Calculations on carrollite (Co₂CuS₄) with TPSS yield a calculated band gap of 0.00 eV. Experiment gives it a band gap of 0 eV (a metal, no gap).
With PBEsol, we obtain for SrAlSnH in P3m1 a calculated smallest direct gap of 1.220 eV.
Calculations on Sn4Si7Ge in Cm with PBE+D3(BJ) yield an energy of formation of 0.14 eV per atom.
Calculations on a Zr₂Pt₂GeSi(11-20) slab in R3m, no. 160 (8.7 Å thin film) with PET-OMat-S+D3(BJ) (machine-learned potential) yield a surface energy of 2.32 J/m².
Calculations on a Nb₂AsP(0 1 0) slab in Pc, no. 7 (4.8 Å thin film) with PBEsol yield a surface energy of 1.96 J/m².
With LDA, we obtain for a neutral bismuth vacancy defect in Na₃BiO₄ in P2/c, no. 13 (calculated in a cell of 32 atoms) a net spin moment of the cell of 5 μB and a largest spin moment on one atom of 0.603 μB.
Calculations on a TaV(1 0 0) slab in Cmmm, no. 65 (8.0 Å thin film) with PBEsol (remark: doubtful: it includes the strain energy of another functional's geometry) yield a surface energy of 2.61 J/m².
Calculations on a TaMoN₂(10-10) slab in P-3m1, no. 164 (5.0 Å thin film) with WC (remark: doubtful: it includes the strain energy of another functional's geometry) yield a surface energy of 2.16 J/m².
With rev-vdW-DF2, we obtain for CrBr₃ in R-3, no. 148 (remark: doubtful) a mean electron mass of 2.01 electron masses.
With r2SCAN+rVV10, we obtain for a nanosheet of InGaS₂ in R3m, no. 160 (number of layers: 4) (remark: doubtful) an ionization potential of 6.57 eV.
With PBE, we obtain for a sheet of NbSnS4 in P2/m (2 layers) a calculated band gap of 0.00 eV.
Calculations on Al substituting for Zn (site 3 of 3) in Zn3In2O6 in R3m (16.7% Al) with AM05 (remark: doubtful) yield a net spin moment of the cell of 0.121 μB and a largest spin moment on one atom of 0.057 μB.
Calculations on a nanosheet of TiSnSe₄ in P2/m, no. 10 (1 ML) with LDA yield a density of states within about 0.2 eV of the Fermi level of 0.220 states/eV per atom.
With PET-OMat-S (machine-learned potential), we obtain for MgAs2O6 in C2/m an elastic Debye temperature of 414.9 K.
Calculations on neutral lithium in an interstitial position in Cd₅ZnS₃Se₃ in P3m1, no. 156 (48-atom supercell, referenced to the pure elements) with BLYP (remark: doubtful: it includes the strain energy of another functional's geometry) yield a defect formation energy of -0.22 eV.
Calculations on tin replacing zirconium in Zr₂TaC₂N in I4/mmm, no. 139 (1 of 10 replaced) with PBEsol yield a substitution energy of 5.61 eV.